crystal; space group; case; method; volume [Å³/atom]; lab value
tantala; Cmmm, No. 65; +0.8% biaxial strain in the (001) plane; DFT-LDA; 13.8; unstrained Ta2O5 (Pmmm): volume = 12.73 Å³/atom (diffraction)
Te₁₁Se; C2, No. 5; +2% biaxial strain in the (001) plane; GGA-PBEsol; 31.9; -